Simulation summary

r2SCAN+rVV10 gives Pb$_{3}$Ga$_{8}$ in Immm, #71 a V/N of 22.1 A^3/atom. LDA gives ordered Mo$_{0.75}$W$_{0.25}$Se$_{2}$ in Pmm2, #25 (+0.75% biaxial strain in the (010) plane) a directional harmonic mean hole mass ⟨1/m$_{h}$*⟩⁻¹ of 0.851 m_0. r²SCAN predicts that HfN (hafnium mononitride) in F$\bar{4}$3m, #216 has a mean density of states in a window of roughly ±0.2 eV centred on E$_{F}$ of 0.297 states/eV per atom and a mean Fermi velocity ⟨v$_{F}$⟩ of 7.850 10⁵ m/s. PET-MAD-S 1.6 (machine-learned potential) gives InGaPAs in P$\bar{4}$m2, #115 (+1.5% biaxial strain in the (001) plane) a V/N of 24.6 A^3/atom. r²SCAN predicts that LuBa$_{2}$Cu$_{3}$O$_{6}$ in P4/mmm, #123 (+1.6% uniaxial strain along [001]) has a strain-induced change in total energy of 0.974 meV per atom and a σ (uniaxial, tension positive) of 1.665 GPa. GGA-PBE predicts that T′-La$_{2}$PdO$_{4}$ in I4/mmm, #139 has a mean density of states in a window of roughly ±0.2 eV centred on E$_{F}$ of 0.255 states/eV per atom. GGA-PBE gives Hf2Zr2C3N in R3m (-0.75% uniaxial strain along [0001]) a V/N of 12.6 A^3/atom. r²SCAN predicts that LiNbO$_{2}$ (lithium niobite) in P6$_{3}$/mmc, #194 (+3% biaxial strain in the (0001) plane, other dimensions held) (remark: doubtful) has a CBM effective mass of 0.73 m_0. AM05 gives zinc-blende Si$_{0.5}$Ge$_{0.5}$ (+1.12% shear strain between [110] and [001]) (remark: without LO-TO splitting) an ω$_{max}$(Γ) of 414 cm⁻¹. Experimentally, Si0.5Ge0.5 (diamond-type random alloy, Fd-3m) has a highest zone-centre phonon of 490 cm⁻¹ (film, 300 K, Raman scattering). r²SCAN predicts that HfRhGe in P$\bar{6}$2m, #189 (+2.25% biaxial strain in the (0001) plane, other dimensions held) has a mean density of states in a window of roughly ±0.2 eV centred on E$_{F}$ of 0.638 states/eV per atom, a strain-induced change in total energy of 19.60 meV per atom and a ⟨σ$_{∥}$⟩ (tension positive) of 8.352 GPa. PET-OMat-S (machine-learned potential) predicts that NbW$_{2}$Mo in Pmmm, #47 (-1% biaxial strain in the (001) plane) has a V/N of 16.4 A^3/atom. LDA gives AlBNSb in P$\bar{6}$m2, #187 a ΔH$_{f}$ of 0.22 eV per atom. GGA-PBEsol gives Fe6PtNi in P4/mmm (-0.75% uniaxial strain along [110]) a computed E$_{g}$ of 0.00 eV. PET-OMat-S (machine-learned potential) predicts that InAgTe$_{2}$ in P$\bar{4}$2$_{1}$m, #113 has a V/N of 29.9 A^3/atom. Measurements on InAgTe2 (I-42d) find a volume of 33.02 Å³/atom (diffraction). MACE-MPA-0 (machine-learned potential) predicts that Li2HgSi2O6 in R-3 has a wavenumber of the lowest-lying optical phonon at the Brillouin zone centre (negative if imaginary) of 42.39 cm⁻¹. GGA-PBEsol gives L10 TiGa (+1.6% biaxial strain in the (001) plane) a lattice parameter a of 2.820 Å, a length of lattice vector c of 3.857 Å, a ρ of 6.364 g/cm^3, a nearest-neighbor distance averaged over all atoms of 2.774 Å, a minimum distance from Ga to its nearest neighbors of 2.774 Å and a longest center-to-vertex distance in the Ga coordination polyhedron of 2.820 Å. PET-OMAD-S (machine-learned potential) gives LaAgPbSb in P4/nmm (+3% biaxial strain in the (110) plane) a strain-induced change in total energy of 13.58 meV per atom and a ⟨σ$_{∥}$⟩ (tension positive) of 2.675 GPa. LDA gives MnFe in P4/mmm, #123 (-4.5% biaxial strain in the (100) plane, other dimensions held) (remark: doubtful) a wavenumber of the lowest-lying optical phonon at the Brillouin zone centre (negative if imaginary) of 213.2 cm⁻¹. MACE-MPA-0+D3(BJ) (machine-learned potential) gives Al$_{4}$P$_{2}$AsSb in P$\bar{4}$2m, #111 a B$_{0}$ of 88 GPa. PET-OMat-S (machine-learned potential) predicts that CdIn$_{2}$GeO$_{6}$ in P$\bar{6}$m2, #187 (at 16 GPa) has a V/N of 12.2 A^3/atom. LDA gives GeSi$_{2}$N$_{4}$ in P2$_{1}$/m, #11 (+2% biaxial strain in the (001) plane) a longest center-to-vertex distance in the Si coordination polyhedron of 1.766 Å and a lattice strain perpendicular to the (001) planes of -1.539 %. GGA-PBEsol predicts that Co$_{2}$Pt$_{2}$TiGe in P$\bar{6}$m2, #187 has a ρ of 12.72 g/cm^3, a nearest-neighbor distance averaged over all atoms of 2.488 Å, a lattice parameter a of 4.254 Å, a length of lattice vector c of 5.237 Å and a mean Ti-site bond distance (CN = 11) of 2.655 Å. PBE+D4 predicts that ordered Na$_{0.5}$Li$_{0.5}$Cl in Amm2, #38 (remark: doubtful: it includes the strain energy of another functional's geometry) has a ΔH$_{f}$ of -1.88 eV per atom. r²SCAN predicts that a 2D form of LaTe$_{2}$I$_{2}$ (on the lattice of HfTe2I2) has a CBM effective mass of 1.47 m_0.